* Cd₃Se₂S (space group Cc, No. 9): HSE06 hybrid DFT calculated VBM–CBM gap 1.65 eV
* Sr₂GdMoO₆ (space group P2₁/c, No. 14): r²SCAN+U incompressibility 141 GPa
* Ca₂₃ZnHf₄O₃₂ (space group Amm2, No. 38), (011) surface plane: r2SCAN meta-GGA surface energy σ 0.81 J/m^2
* Hf₅Al₃N (space group P6₃/mcm, No. 193), nickel in an interstitial position: r2SCAN meta-GGA single-atom nickel binding energy in the host -0.58 eV, change in cell volume induced by one extra nickel atom 10.6 Å^3, ΔM_tot of the cell on adding one Ni atom 0.00 μB
* NaTa₃O₈ (space group P2₁/c, No. 14): r2SCAN meta-GGA cell volume per atom 12.1 Å³ per atom; vs measured: NaTa3O8 (Ibam): volume 11.05 Å³/atom (diffraction)
* Hf₈Si(CN₂)₃N₁₀ (space group P-3m1, No. 164): r²SCANh net magnetization 0.00 μB per atom
* Cu₅Cr₂O₁₀ (space group P-1, No. 2): r²SCAN+U+rVV10 incompressibility 74 GPa
* Cu₁₆Hg₇ReSi₈Te₂₄S₈ (space group Cm, No. 8): r2SCAN meta-GGA heat of formation -0.16 eV/atom
* CuMgInTe3 (space group P-4), elements: metals: r2SCAN meta-GGA lowest antisite pair formation energy 0.22 eV
* LaCu₂Sn₂ (space group P4/nmm, No. 129), (112) surface plane: r2SCAN meta-GGA workfunction 4.04 eV
* ErNi4Ge (space group Cmmm): r2SCAN meta-GGA mean formation energy of a set of vacancies 1.42 eV
* ZrRh (space group Cmcm, No. 63), (101) surface plane: r2SCAN meta-GGA workfunction 3.78 eV